1. MoNb₂Zr [P4/mmm, No. 123]: MACE-MPA-0 (machine-learned potential) volume 18.6 Å³/atom
2. Au₂SrBaP₂ [I-4m2, No. 119]: PBEsol (remark: doubtful: it relaxed to a cell whose proportions differ from the given one's by over 8%) volume 23.6 Å³/atom
3. AlCuSSe [Cc, No. 9]: PET-OMat-S (machine-learned potential) volume 20.3 Å³/atom
4. AlTiTaO6 [P42nm]: PBEsol volume 10.3 Å³/atom
5. La₃SbO₃ [C2/m, No. 12]: MACE-MPA-0+D3(BJ) (machine-learned potential) volume 21.5 Å³/atom [lab value: volume = 22.02 Å³/atom (293 K, diffraction)]
6. Cr₂WTa [Fm-3m, No. 225]: r2SCAN+rVV10 volume 14.0 Å³/atom
7. Ga₂InP₂Sb [Cm, No. 8]: PBEsol volume 24.3 Å³/atom
8. Ir₂TaZr [P4/mmm, No. 123]: r2SCAN+SOC volume 16.8 Å³/atom
9. Mo₃Nb [Fm-3m, No. 225]: r2SCAN+D3(BJ)-ATM volume 16.0 Å³/atom
10. ScLuLa₂O₆ [P3m1, No. 156]: r2SCAN volume 14.2 Å³/atom
11. TiTaW2 [F-43m]: r2SCAN volume 16.4 Å³/atom
12. Ni3Ag3Au2In16 [I222]: HSE06 volume 20.8 Å³/atom
13. LaPtGa2Al4 [P4/mmm]: r2SCAN volume 18.9 Å³/atom
14. K3AgAu2As2 [C2/m]: PBEsol+D3 volume 25.5 Å³/atom
15. NaCl-type zinc selenide: PBEsol volume 18.3 Å³/atom [lab value: ZnSe (F-43m): volume = 22.76 Å³/atom (diffraction)]
16. ordered GaP₀.₅As₀.₅ [P2₁/m, No. 11]: HSE06 volume 21.9 Å³/atom
17. Zn₂Sn₂PBi₂Sb [P1, No. 1]: PBEsol volume 29.9 Å³/atom
18. Sn₄La₂NaKO₁₂ [I4/mmm, No. 139]: PBEsol volume 13.3 Å³/atom
19. MnAlGe (manganese aluminum germanide) [Pnma, No. 62]: PBEsol volume 12.9 Å³/atom [lab value: MnAlGe (P4/nmm): volume = 15.15 Å³/atom (diffraction)]
20. InP (indium phosphide) [P4₂/mnm, No. 136]: Vashishta (force field) volume 27.6 Å³/atom [lab value: InP (F-43m): volume = 25.41 Å³/atom (diffraction)]
21. Cd₃MgSe₂Te₂ [Cm, No. 8]: PBEsol volume 30.6 Å³/atom
22. Co5Sb4 [I4/m]: SevenNet-l3i5 (machine-learned potential) volume 16.9 Å³/atom
23. ordered In₀.₆Al₀.₄P [C2, No. 5]: MACE-MPA-0+D3(BJ) (machine-learned potential) volume 23.5 Å³/atom
24. Ni₇Co [Fm-3m, No. 225]: PET-OMat-S (machine-learned potential) volume 10.8 Å³/atom
25. TiCuAl2 [P4/mmm]: r2SCAN volume 14.4 Å³/atom
26. Hf₃S₄Te₂ [C2/m, No. 12]: rVV10 volume 26.8 Å³/atom
27. Ca₅N₂Se₂ [C2/m, No. 12]: r2SCAN volume 21.8 Å³/atom
28. Ni₂Pd₂Pt₆CoMn [Pm, No. 6]: r2SCAN volume 14.2 Å³/atom
29. ordered Sr₀.₅Ca₁.₅Ge [Pmc2₁, No. 26]: r2SCAN volume 29.2 Å³/atom
30. ZnNiRhV [P4mm, No. 99]: PBEsol volume 12.4 Å³/atom
31. Al₄GaIn₃Sb₈ [Pm, No. 6]: HSE06 volume 31.3 Å³/atom
32. NbSn2 [I4/mcm]: r2SCAN volume 22.5 Å³/atom [lab value: NbSn2 (Fddd): volume = 22.12 Å³/atom (diffraction)]